Crystal, Space group, System, Method, Remark, Result, experiment
SrSb2, P21/m, "(010) surface, 13.0 Å film", r²SCAN, -, density of states within about 0.2 eV of the Fermi level 0.387 states/eV per atom, -
ZrAuZn2, -, "(110)-cut slab, about 9 Å thick, with Ga for the outermost Zn", GGA-PBEsol, -, density of states within about 0.2 eV of the Fermi level 0.546 states/eV per atom, -
LaAuZn2, Cmcm, -, r²SCAN, -, density of states within about 0.2 eV of the Fermi level 0.590 states/eV per atom, -
TiZn6(0001) slab, R-3m, 6.9 Å film, r2SCAN+rVV10, -, density of states within about 0.2 eV of the Fermi level 0.579 states/eV per atom, -
TaRh3(0001) slab, P63/mmc, 8.8 Å film, HSE, -, density of states within about 0.2 eV of the Fermi level 0.968 states/eV per atom, -
TaCu2Al, P4mm, -, WC, -, density of states within about 0.2 eV of the Fermi level 0.364 states/eV per atom; mean Fermi velocity 5.941 10⁵ m/s, -
La4Zn2In, R-3m, -, BEEF-vdW, -, density of states within about 0.2 eV of the Fermi level 1.148 states/eV per atom, -
TiPtCuAl, F-43m, "(110) surface, 8.6 Å film", GGA-PBEsol, -, density of states within about 0.2 eV of the Fermi level 0.614 states/eV per atom, -
IrCo3Ni, R3m, -, LDA, -, density of states within about 0.2 eV of the Fermi level 1.424 states/eV per atom; spin polarisation near the Fermi level -31.91 %; largest spin moment on one atom 1.617 μB, -
Zr2PdAl(110) slab, P4/mmm, 6.4 Å film, r2SCAN+D3(BJ), -, density of states within about 0.2 eV of the Fermi level 0.738 states/eV per atom, -
Au2Al(110) slab, Fm-3m, 8.5 Å film, GGA-PBEsol, -, density of states within about 0.2 eV of the Fermi level 0.346 states/eV per atom, -
ScPt2Zn, P4/mmm, "(110) surface, 4.7 Å film", HSE, -, density of states within about 0.2 eV of the Fermi level 0.263 states/eV per atom, -
HfVAu4, P4/mmm, -, r²SCAN, -, density of states within about 0.2 eV of the Fermi level 0.466 states/eV per atom; spin polarisation near the Fermi level 34.75 %; largest spin moment on one atom 2.283 μB, -
CoNiCu6, P3m1, -, GGA-PBEsol, -, density of states within about 0.2 eV of the Fermi level 0.624 states/eV per atom; spin polarisation near the Fermi level -26.68 %; shear modulus (Hill average) 65.79 GPa; Young's modulus (Hill average) 176.2 GPa; elastic constant C11 287.9 GPa; elastic constant C12 161.8 GPa, -
Pd5Te(010) slab, C2/m, 7.9 Å film, HSE, -, density of states within about 0.2 eV of the Fermi level 0.434 states/eV per atom, -
Ag2Cu3Al8(110) slab, Cmmm, 20.5 Å film, GGA-PBEsol, -, density of states within about 0.2 eV of the Fermi level 0.279 states/eV per atom, -
PdNiF2(11-20) slab, R-3m, 4.3 Å film, r²SCAN, -, density of states within about 0.2 eV of the Fermi level 0.599 states/eV per atom; spin polarisation near the Fermi level -98.73 %; largest spin moment on one atom 1.637 μB, -
Mo2Ru4CuAl, R-3m, "(11-20) surface, 4.3 Å film", GGA-PBEsol, -, density of states within about 0.2 eV of the Fermi level 0.991 states/eV per atom, -
MgIrZn, I4mm, -, r²SCAN, -, density of states within about 0.2 eV of the Fermi level 0.241 states/eV per atom; mean Fermi velocity 7.994 10⁵ m/s, -
CaIrO3(110) slab, Cmcm, 9.0 Å film, GAM, doubtful, density of states within about 0.2 eV of the Fermi level 0.493 states/eV per atom; largest spin moment on one atom 0.026 μB, -
Mn5ZnGa2(100) slab, I4/mmm, 9.4 Å film, HSE, -, density of states within about 0.2 eV of the Fermi level 0.332 states/eV per atom; spin polarisation near the Fermi level -28.98 %; largest spin moment on one atom 3.977 μB, -
Mn5Al(100) slab, Cmmm, 7.8 Å film, GGA-PBEsol, doubtful, density of states within about 0.2 eV of the Fermi level 1.136 states/eV per atom; spin polarisation near the Fermi level 29.42 %; largest spin moment on one atom 3.396 μB, -
Zr2PtGe, -, "(010)-cut slab, about 8 Å thick (on the ordered crystal's own axes), with Ag for the outermost Pt", GGA-PBEsol, -, density of states within about 0.2 eV of the Fermi level 0.964 states/eV per atom, -
Zr2MoAu(110) slab, P4/mmm, 7.2 Å film, r2SCAN+SOC, -, density of states within about 0.2 eV of the Fermi level 0.968 states/eV per atom, -
Mg4In3Ga2, C2/m, -, r²SCAN, -, density of states within about 0.2 eV of the Fermi level 0.387 states/eV per atom, -
Hf2Ni4ZnIn, -, "(10-10)-cut slab, about 7 Å thick, with Pd for the outermost Ni", HSE, -, density of states within about 0.2 eV of the Fermi level 0.380 states/eV per atom, -
Sc4CoPd2Zn, R-3m, -, r²SCAN, -, density of states within about 0.2 eV of the Fermi level 0.570 states/eV per atom, -
Pt3In(0001) slab, P63/mmc, 6.9 Å film, HSE, doubtful, density of states within about 0.2 eV of the Fermi level 0.593 states/eV per atom, -
Ti5CN4, I4/mmm, -, GGA-PBEsol, -, density of states within about 0.2 eV of the Fermi level 0.371 states/eV per atom; shear modulus (Hill average) 207.7 GPa; Young's modulus (Hill average) 504.7 GPa; elastic constant C11 557.7 GPa; elastic constant C12 198.7 GPa; elastic constant C13 128.5 GPa, "Ti5CN4 (alloy, Fm-3m): Young's modulus = 451 GPa (298 K, sound velocity)"
Ti6SnSb2, P-62m, -, r2SCAN+SOC, -, density of states within about 0.2 eV of the Fermi level 0.598 states/eV per atom, -
V2MnPd6(001) slab, C2/m, 7.7 Å film, LDA (VWN), doubtful, density of states within about 0.2 eV of the Fermi level 1.141 states/eV per atom; spin polarisation near the Fermi level -14.17 %; largest spin moment on one atom 3.712 μB, -
Sc4RhPd2Ga, R-3m, -, GGA-PBEsol, -, density of states within about 0.2 eV of the Fermi level 0.570 states/eV per atom; shear modulus (Hill average) 39.56 GPa; Young's modulus (Hill average) 106.9 GPa; elastic constant C11 179.2 GPa; elastic constant C12 95.12 GPa; elastic constant C13 83.43 GPa, -